At the PBEsol level, CuHg₂GaSe₃S (No. 8) shows a mean atomic volume of 24.0 Å³ per atom.

According to MACE-MPA-0+D3(BJ) (machine-learned potential), NaLi3Cl3Br (Pm-3m) has a bulk modulus of 37 GPa.

At the PBEsol level, AgIn2BiS2 (I-4m2) (remark: without LO-TO splitting) shows a maximum zone-center phonon frequency (no LO-TO splitting) of 260 cm⁻¹.

At the PBEsol level, Ca₃PbS₄ (No. 123) (P = 2 GPa) (remark: doubtful) shows a total (electronic + ionic) dielectric constant of 19.6.

At the r²SCAN level, L12 Pd₃Sn (+3% biaxial strain in (110), no Poisson relaxation) (remark: without LO-TO splitting) shows a maximum zone-center phonon frequency (no LO-TO splitting) of 178 cm⁻¹.

According to WC, L12 ZrRh3 (Pm-3m) has an electronic density of states near the Fermi level (within about 0.2 eV) of 0.883 states/eV per atom and a mean magnitude of the group velocity on the Fermi surface of 4.384 10⁵ m/s.

According to PBEsol, Hf₃Mn₂In (No. 65) has a bulk modulus of 151 GPa.

According to PBEsol, Sc2SbP (P63/mmc) has an electrical resistivity at 300 K of 38.5 uOhm cm.

At the LDA level, ordered Mg₀.₂₅Zn₀.₇₅Se (No. 215) shows a calculated energy gap of 1.31 eV.

At the PBEsol level, SrLiBi (P-6m2) shows a wavenumber of the lowest-lying optical phonon at the Brillouin zone centre (negative if imaginary) of 74.98 cm⁻¹.

According to PBEsol, HfTiCu (No. 107) has a C13 of 109.4 GPa, a C33 of 178.1 GPa, a C44 of 79.12 GPa, a Poisson's ratio (Voigt–Reuss–Hill average) of 0.306, a longitudinal sound velocity v_l (polycrystalline) of 4.662 km s⁻¹ and a transverse sound velocity v_t of the polycrystalline aggregate of 2.465 km s⁻¹.

At the PBEsol level, rhombohedral Al₄C₃ (No. 166) (biaxial ε_∥ = -1%, (101̄0) plane) shows a mean atomic volume of 11.3 Å³ per atom. As measured, unstrained Al4C3 (R-3m) has a volume of 11.42 Å³/atom (diffraction).